DFT results

Cs₂SiTe₄Zn (C2) by r²SCAN+rVV10 => change of the mean refractive index with pressure 110.38 10⁻³ per GPa, largest stress-optic coefficient 86.72 per TPa, largest acousto-optic figure of merit for longitudinal sound 502.96 10⁻¹⁵ s³/kg, largest Brillouin figure n⁷p²/ρv 2685 10⁻⁹ m² s/kg
Hg2MoO4·H2O (C2/c), no spin by r²SCAN+rVV10 => computed least direct gap 2.98 eV
PdGa (P213) by r2SCAN => net moment 0.00 μB/atom
Cl₂NbSe₂ (P1̄) by HSE06 => computed band gap 1.88 eV
NaLi2Ge (Fm-3m) by r2SCAN => volume 17.6 Å³/atom
CsSnP (P63mc) by r²SCAN with independent particles and HSE06's gap => spread of the onset of absorption between polarisations 0.84 eV
CeSi₄Th (P6/mmm) by PBEsol => phonon-limited resistivity at 300 K 16.9 μΩ cm
BaAuGa (P63/mmc) by r2SCAN => net moment 0.14 μB/atom
CuHfSe₃Tl (Cmcm) by HSE06 => computed least direct gap 1.28 eV
AsGe₃Se₅Tl (P1) by r²SCAN+rVV10 => lowest optical vibration 24 cm⁻¹, highest vibration at Γ, with the longitudinal shift 295 cm⁻¹, frequency of Tl in step with its own copies 32 cm⁻¹
CdInLi (P6̄m2) by r2SCAN => share of sunlight that a flat surface absorbs 28 %, plasmonic quality −ε1/ε2 at 250 nm 2.35, reflectance at 250 nm 74 %, transmittance of daylight through a film 10 nm thick 13 %, contrast of the reflectance between polarisations at 250 nm 2 points
H₃Ti₂ (P4̄m2) by PBEsol => energy of formation -0.52 eV/atom; vs measured: TiH1.5 (alloy, Fm-3m): formation enthalpy = -98.39 kJ/mol (reaction calorimetry with H2 gas at 323 K)
RhTe₃ (Pnnm) by r²SCAN+D4 => density 7.81 g/cm³, energy above competing phases 2 meV/atom, states at Fermi level 0.06 per eV per atom
CdSn₅Te₆ (R3m) by HSE06 with spin-orbit coupling => computed band gap 0.58 eV
tetragonal double perovskite GaO₆SbSr₂ by r2SCAN => density 6.30 g/cm³, cohesive energy 5.07 eV/atom; vs measured: density = 6.22 g/cm³ (tetragonal)
tin tungstate (P2₁/c) by r²SCAN+rVV10 => volume 15.7 Å³/atom; vs measured: SnWO4 (Pnna): volume = 13.65 Å³/atom (diffraction)
Li2WO4 (I41/amd) by r2SCAN => density 5.83 g/cm³, energy above competing phases -29 meV/atom, cohesive energy 5.63 eV/atom
NaO₄TiY (P4̄2₁m) by r2SCAN => density 4.25 g/cm³, energy above competing phases 16 meV/atom, cohesive energy 6.30 eV/atom
CuLuSeTe (P3m1) by r2SCAN => net moment 0.00 μB/atom
BaBi₂Li₂ (I4/mmm) by r²SCAN+rVV10 => net moment 0.00 μB/atom
F₁₀NaSb₃ (P6₃) by G0W0 with spin-orbit coupling => computed band gap 8.18 eV; vs measured: band gap = 5.0 eV
ruthenium tetroxide (R3c) by HSE06 => computed band gap 3.17 eV
Al₇Sc (Fm3̄m) by linear response in PBEsol => electron-phonon coupling λ 0.55
MoSb₂TiZr₂ (P4̄m2) by PBEsol => volume 19.6 Å³/atom